DFT results

zinc-blende CuCl (F-43m) was studied in DFT-HSE06, where its theoretical band gap E_g equals 2.4 eV. When CuCl (F-43m) is measured, the band gap is 3.5 eV (direct).
SnF4 (I4/mmm) was studied in r2SCAN+rVV10, where its density ρ equals 5.11 g/cm³, its ΔE vs. competing phases equals -556 meV per atom and its cohesive energy per atom equals 4.08 eV/atom. Measurements on SnF4 (I4/mmm) find a density of 4.78 g/cm³ (292 K) and a cohesive energy of 3.69 eV per atom (heats of formation).
AlOCl (Pmmn) was studied in DFT-r2SCAN, where its V/N equals 15 Å3/atom. When AlOCl (Pmmn) is measured, the volume is 16.71 Å³/atom (diffraction).
LiRhCl4 (P2/c) was studied in DFT-r2SCAN, where its density ρ equals 3.40 g/cm³, its ΔE vs. competing phases equals 69 meV per atom and its cohesive energy per atom equals 3.24 eV/atom.
Within DFT-r2SCAN, LiAuGa (P-62m) is found to have a bulk elastic modulus of 71 GPa.
La3Ti2N5I2 (I4/mmm) was studied in r2SCANh, where its heat of formation equals -1.9 eV/atom.
NaMnSe2 (P3m1) was studied in DFT-r2SCAN, where its heat of formation equals -0.8 eV/atom.
Ba2Mn3As4 (P2_1/m) was studied in DFT-r2SCAN, where its density ρ equals 5.54 g/cm³, its ΔE vs. competing phases equals 2 meV per atom, its cohesive energy per atom equals 3.79 eV/atom and its D(E_F) equals 0.00 per eV per atom.
Within DFT-HSE06, NaHf2NF6 (C2/m) is found to have a theoretical direct gap E_g^dir of 5.46 eV, a theoretical E_g (with SOC) of 5.44 eV, a density ρ of 7.17 g/cm³ and a ΔE vs. competing phases of 82 meV per atom.
ScPtBi (F-43m) was studied in DFT-r2SCAN, where its density ρ equals 10.92 g/cm³, its ΔE vs. competing phases equals -176 meV per atom, its cohesive energy per atom equals 5.06 eV/atom and its D(E_F) equals 0.01 per eV per atom.
CsCl-type LuIr was studied in DFT-PBE, where its bulk elastic modulus equals 146 GPa.
TlC4Br (Immm) was studied in r2SCAN+rVV10, where its heat of formation equals -0.3 eV/atom.
Within DFT-r2SCAN, Li3TbHg4 (Im-3m) is found to have a V/N of 21 Å3/atom.
Li3Ga2H8(BH4) (P1) was studied in the RPA on formation and cohesion (on PBEsol's orbitals), where its E_f (RPA) equals -0.18 eV/atom and its atomisation energy per atom within the random phase approximation (RPA) equals 2.59 eV/atom.
AlVO3 (R3c) was studied in DFT-PBE, where its magnetic moment equals 0.4 μB per atom.
Within DFT-r2SCAN, Na2PdH2 (I4/mmm) is found to have a H s-projected DOS at the Fermi energy of 0.008 per eV per atom of any kind.